First-principles data

| crystal | symmetry | case | expt. | method | remark | result |
|---|---|---|---|---|---|---|
| Sr2CuO2Cl2 | I4/mmm | +2% uniaxial strain along [110] | unstrained Sr2CuO2Cl2 (I4/mmm): a = 3.975, c = 15.618 Å (diffraction) | r2SCAN | - | lattice constant a 3.996 Å; length of lattice vector c 15.66 Å; density ρ 4.540 g/cm^3; average nearest-neighbor distance 2.421 Å; shortest Cu nearest-neighbour distance 1.998 Å; longest Cu–X distance (X = first-shell neighbor) 1.998 Å |
| WNbTa₆C₄N₄ | Fmm2, orthorhombic | -1% [010] uniaxial strain | - | HSE12 | - | D(E) averaged from about 0.4 eV below to about 0.4 eV above EF 0.309 states/eV per atom |
| Pt₅Ge | C2/m, monoclinic | - | - | r2SCAN | - | D(E) averaged from about 0.4 eV below to about 0.4 eV above EF 0.740 states/eV per atom |
| ZrSnSe₂Te₂ | Cm, monoclinic | (100) biaxial strain, ε = -1.2% | - | r2SCAN+D3(BJ) | - | lattice constant a 14.90 Å; unit-cell parameter b 3.809 Å; length of lattice vector c 6.924 Å; density ρ 5.926 g/cm^3; average nearest-neighbor distance 2.738 Å; shortest Zr nearest-neighbour distance 2.625 Å |
| TlSbTe2 | R-3m | at 3 GPa | - | SCAN | - | calculated bandgap 0.0 eV |
| CoPt3 | Pm-3m | - | - | mTASK | - | calculated bandgap 0.0 eV |
| K₄Cd₄As₂BiSb | I4mm, tetragonal | - | - | HLE16 | - | calculated bandgap 0.7 eV |
| PbCu₂Hf₂SiAs₂ | P4̄m2, tetragonal | - | - | PET-OMat-S (machine-learned potential) | without LO-TO splitting | highest phonon wavenumber at q = 0 (without LO–TO splitting) 296 1/cm |
| NiCo₂MoSi₅ | Cm, monoclinic | -0.5% [001] uniaxial strain | - | MACE-MPA-0 (machine-learned potential) | - | cell volume per atom 14 A^3/atom |
| IrNiCo | P3m1, trigonal | - | - | PBEsol+DMFT | - | largest lasting magnetic moment of any d shell in the paramagnetic regime 0.725 μB; max. d-shell μ_inst 1.611 μB; quasi-particle mass in units of the bare band mass 1.858 |
| PuSi2 | I41/amd | - | - | HISS | not the ground state | calculated bandgap 0.0 eV |
| MnCrHf₂ | Fm3̄m, cubic | -3% [111] uniaxial strain | - | PBEsol+DMFT | - | largest lasting magnetic moment of any d shell in the paramagnetic regime 1.806 μB; max. d-shell μ_inst 2.543 μB; quasi-particle mass in units of the bare band mass 2.616 |
| δ-WN | P-6m2 | - | - | RPA@r2SCAN | - | energy difference ΔE with respect to the Pnma phase 133.0 meV per atom |
| Al₂CS | I4̄2d, tetragonal | - | - | HSE06 | - | cell volume per atom 15 A^3/atom |
| Rh₅Hf | Cmmm, orthorhombic | cell parameters taken from TiRh₅ | - | PBEsol | - | D(E) averaged from about 0.2 eV below to about 0.2 eV above EF 1.047 states/eV per atom |
| Sr₂SH₂ | P3̄m1, trigonal | sheared by +2.25% between the [11̄00] and [0001] axes | - | HSE06+BSE | - | median energy of optical excitations 5.716 eV |